According to r2SCANh, tetragonal Pb2CsBr5 has a volume of 35.3 Å³/atom.

At the r2SCAN+U level, Fe3CoO6 (C2, monoclinic) shows a volume of 10.8 Å³/atom.

At the HSE level, hocartite (SnFeAg2S4) shows a volume of 23.4 Å³/atom. In the lab, it shows a volume of 22.57 Å³/atom (diffraction).

According to r2SCAN+D4, SiH2IF (Cmc21, orthorhombic) has a volume of 21.6 Å³/atom.

At the r2SCAN+U level, Mn2Cs2O5 (I213, cubic) shows a volume of 20.5 Å³/atom.

At the r²SCAN level, RbCu2O3 (I41/amd) shows a volume of 14.4 Å³/atom.

According to r²SCAN, WMn5O12 (Cmmm, orthorhombic) has a volume of 9.9 Å³/atom.

At the r2SCAN+rVV10 level, AlRbSb2 (Cm, monoclinic) shows a volume of 36.4 Å³/atom.

At the r2SCAN+rVV10 level, BiAgP2Se6 (R3, rhombohedral) shows a volume of 25.7 Å³/atom. In the lab, BiAgP2Se6 (R-3) shows a volume of 25.30 Å³/atom (293 K, diffraction).

According to r²SCAN, Mn2Co4SnGe (R-3m) has a volume of 12.3 Å³/atom.

At the r2SCAN+rVV10 level, Co2O2(SO4)·3H2O (P-1, triclinic) shows a volume of 8.8 Å³/atom.

At the r²SCAN level, LuLiSi (P-62m, hexagonal) shows a volume of 18.7 Å³/atom.

At the r²SCAN level, Nb2EuSi2C (P4/mmm, tetragonal) shows a volume of 17.5 Å³/atom.

At the r²SCAN level, AgNa5As2 (Pmmn, orthorhombic) shows a volume of 23.1 Å³/atom.

According to GGA-PBE, CrCsF4 (P-62m, hexagonal) has a volume of 18.2 Å³/atom. In experiments on it, the volume is 17.28 Å³/atom (293 K, diffraction).

At the r2SCAN+D4 level, NbAlLi2O5 (P4/nmm, tetragonal) shows a volume of 10.8 Å³/atom.

At the r2SCAN+rVV10 level, rock-salt ScN shows a volume of 11.3 Å³/atom. As measured, it has a volume of 11.46 Å³/atom (diffraction).

At the GGA-PBE level, In2ZnS4 (Cmcm, orthorhombic) shows a volume of 20.9 Å³/atom. In the lab, In2ZnS4 (R3m) shows a volume of 22.90 Å³/atom (diffraction).

According to HSE, ZrSiO4 (I41/amd, tetragonal) has a volume of 10.9 Å³/atom. Experimentally, it has a volume of 10.95 Å³/atom (diffraction).

According to GGA-PBE, ZnMgRb2P2 (Pmmn, orthorhombic) has a volume of 28.8 Å³/atom.

At the r2SCAN+U level, FeLiF4 (P2/c, monoclinic) shows a volume of 10.7 Å³/atom.

At the r2SCAN+U level, FeAlO3 (R32) shows a volume of 9.3 Å³/atom. Experiment gives FeAlO3 (Pna21) a volume of 9.85 Å³/atom (298 K, diffraction).

At the r²SCAN level, Cd2AuIrH2 (P4/mmm, tetragonal) shows a volume of 13.2 Å³/atom.

According to r²SCAN, Pd4Cu2BaO8 (Cmmm, orthorhombic) has a volume of 13.2 Å³/atom.